formula & symmetry & case & theory & remark & result & experiment \\
\hline
monoclinic GaInO3(100) slab & - & 12.9 Å thick layer & PBEsol+D3(BJ) & doubtful: it includes the strain energy of another functional's geometry & surface energy 0.86 J/m2 & - \\
2H-TaS2 & - & two-dimensional crystal, 2-layer-thick film & PBE+D3(BJ) & - & work function 5.96 eV & TaS2 (P63/mmc): work function = 5.6 eV \\
GaCuBaP2(100) slab & I-4m2, tetragonal & 4.0 Å thick layer & PBE & - & ionization energy 3.84 eV & - \\
ilmenite NbLiO3 & - & - & HSE06@PBE & - & calculated band gap 5.91 eV & NbLiO3 (R3c): optical gap = 3.8 eV (optical absorption) \\
Al4Li9(100) slab & P-1, triclinic & 13.0 Å thick layer & PBE & - & density of states within about 0.2 eV of the Fermi level 0.408 states/eV per atom & - \\
NiPt3Si4 & Pm & - & AM05 & - & density of states within about 0.4 eV of the Fermi level 0.278 states/eV per atom & - \\
TiSiN2O & Cm, monoclinic & - & PBE & - & hole mass (harmonic mean over directions) 1.396 m_e & - \\
4H-ZnS(10-10) slab & P63mc, hexagonal & 10.0 Å thick layer & PBE & - & electron affinity 3.95 eV & ZnS (cubic, F-43m): electron affinity = 3.9 eV (298 K) \\